## Mo2RuNi (P4/mmm)
DFT (LDA) results
cell volume per atom: 13 Å^3/atom

## CdO (R3m), +1% uniaxial strain along [0001]
PET-OMat-S+D3(BJ) (machine-learned potential) results
cell volume per atom: 17 Å^3/atom
experiment: unstrained CdO (Fm-3m): volume = 12.95 Å³/atom (diffraction)

## SbAs3O4F4 (P1)
rVV10 results
cell volume per atom: 17 Å^3/atom

## K2SCl6 (Fm-3m)
WC results
cell volume per atom: 25 Å^3/atom

## B4N3As (P3m1), (0001) in-plane biaxial strain of -1.2%
DFT-PBEsol results
cell volume per atom: 7 Å^3/atom

## TiMnPt2 (I4/mmm)
PET-OMat-S (machine-learned potential) results
cell volume per atom: 15 Å^3/atom

## PdSiS4 (P-1)
r²SCAN+D3(BJ) results
cell volume per atom: 18 Å^3/atom

## Pb7Se5Te2 (R-3m)
r²SCAN+rVV10 results
cell volume per atom: 30 Å^3/atom

## LaRu2Ge2 (I4/mmm)
MACE-MPA-0 (machine-learned potential) results
cell volume per atom: 19 Å^3/atom

## ordered Sn0.5Ge0.5O2 (I-4m2)
PBEsol+D3(BJ) results
cell volume per atom: 12 Å^3/atom

## V5Fe (Cmmm)
hybrid DFT (HSE06) results
cell volume per atom: 12 Å^3/atom

## ZnTiN2 (I-42d)
DFT-PBEsol results
cell volume per atom: 12 Å^3/atom

## Mg2CdZnO4 (R-3m), +3% uniaxial strain along [0001]
MACE-MPA-0 (machine-learned potential) results
cell volume per atom: 11 Å^3/atom

## Ir, (111) in-plane biaxial strain of -1.6%
GFN1-xTB (tight binding) results
cell volume per atom: 15 Å^3/atom
experiment: unstrained Ir (Fm-3m): volume = 14.15 Å³/atom (diffraction)

## CaO (P63/mmc), +0.75% biaxial strain in the (0001) plane
PET-MAD-S 1.6 (machine-learned potential) results
cell volume per atom: 14 Å^3/atom
experiment: unstrained CaO (Fm-3m): volume = 13.92 Å³/atom (300 K, diffraction)

## ordered ScTe0.5Se0.5 (P-6m2), uniaxial [0001] strain of +4.5%
SG4 results
cell volume per atom: 22 Å^3/atom

## K2HgSiSe4 (I-42m)
DFT (LDA) results
cell volume per atom: 25 Å^3/atom

## Pb3SnSe4 (R-3m), (0001) in-plane biaxial strain of -2%
DFT (r2SCAN) results
cell volume per atom: 28 Å^3/atom

## Ba2TlSbO6 (I4/m)
mBEEF results
cell volume per atom: 15 Å^3/atom

## NaMgAu2In2 (P-3m1)
r²SCAN+SOC results
cell volume per atom: 21 Å^3/atom

## Ta2O5 (Pmmn)
optB88-vdW results
cell volume per atom: 14 Å^3/atom
experiment: Ta2O5 (Pmmm): volume = 12.73 Å³/atom (diffraction)

## Li2Zn2AsP (Cm), +1.2% uniaxial strain along [100]
DFT-PBEsol results
cell volume per atom: 16 Å^3/atom

## ordered Mg0.25Hg0.75S0.5Te0.5 (Pm), (001) in-plane biaxial strain of +1.6%
SG4 results
cell volume per atom: 30 Å^3/atom

## CsGaSe2 (C2/c)
r²SCAN+SOC results
cell volume per atom: 35 Å^3/atom